Calculated properties

r2SCAN predicts that ordered CdSe0.25Te0.75 (Amm2, no. 38) has a lattice constant a of 4.567 Å, a lattice parameter b of 9.132 Å, a length of lattice vector c of 12.89 Å, a density of 5.629 g/cm^3, a mean nearest-neighbour distance of 2.752 Å and an average nearest-neighbor distance around Cd (CN = 4) of 2.796 Å.
r2SCAN+rVV10 predicts that Y2NiAs2 (P63/mmc) has a ΔH_f of -1.45 eV atom⁻¹.
r2SCAN predicts that the (11-20) face of Y3AuZn2 intermetallic (P-3m1, no. 164) (10.0 Å film) has a mean nearest-neighbour distance of 2.958 Å, a height difference between the highest and lowest nuclei in the film of 7.641 Å and a minimum atomic pair distance r_min of 2.888 Å.
When undoped BN (3-layer polytype, R3m) is measured, the optical gap is 5.95 eV (8 K, micro-photoluminescence). HSE06 gives a neutral H interstitial in rhombohedral BN (64-atom cell) a calculated width of the largest electronic gap close to E_F of 4.086 eV, a calculated energy gap between occupied and unoccupied states of 0.625 eV, a total spin moment per cell of 1 μB and a maximum atom-resolved spin moment of 0.047 μB.
optB88-vdW predicts that a Fe substitutional on Ir in iridium platinum telluride (IrPtTe6) (R-3, no. 148) (1 in 4) has a N(E) within ~0.4 eV of E_F of 0.452 states/eV per atom.
r2SCAN predicts that a Cl substitutional on S in ordered Cs2S0.5Se0.5 (R-3m, no. 166) (1 in 4) (remark: doubtful: the moment doesn't fit the electron count, so bands are partly filled on this k-mesh) has a total spin moment per cell of 0.750 μB and a maximum atom-resolved spin moment of 0.012 μB.
HSEsol gives a sheet of SnBr2 (P-3m1) (1 layer) an electron affinity of 4.13 eV.
PBEsol+DMFT predicts that lanthanum copper oxide (LaCu2O4) (I4_1/a, no. 88) (remark: doubtful: the cells may differ in a second way, such as a distortion that only some of them made, so their differences needn't come from the stated change) has a largest long-lived d-shell local moment in the paramagnetic state of 0.308 μB.
HSE06 gives Au3Ag2BiIn2 intermetallic (Fmmm, no. 69) an average volume per atom of 20.6 Å³/atom.
PBEsol predicts that a Hg substitutional on In (site 1 of 2) in Ti2In5 intermetallic (P4/mbm, no. 127) (1 in 20) has a ΔE_sub of 0.12 eV.
PBEsol predicts that lithium gold bromide (LiAuBr2) (R-3m, no. 166) has an effective mass of electrons of 0.40 mₑ.
r2SCAN+D3(BJ)-ATM gives the (001) face of calcium gallium silicide (Ca3Ga4Si2) (C2/m, no. 12) (16.5 Å film) a WF of 3.81 eV.
PBEsol+DMFT gives Na substituting for Fe in ε-FeSi (P213) (1 in 16) a largest long-lived d-shell local moment in the paramagnetic state of 0.694 μB and a largest instantaneous d-shell magnetic moment of 1.783 μB.
HSE06 gives Ba2Au6AgZn (C2/m) (remark: doubtful: it includes the strain energy of another functional's geometry) a ΔH_f of -0.41 eV atom⁻¹.
vdW-DF3-opt2 predicts that a Ni2ScB2C(100) slab (I4/mmm, no. 139) (8.4 Å film) has a WF of 4.63 eV.
MS-PBEl predicts that Ta substituting for Ti in TiSi2 (C2/c) (1 in 10) has a N(E) within ~0.4 eV of E_F of 0.291 states/eV per atom.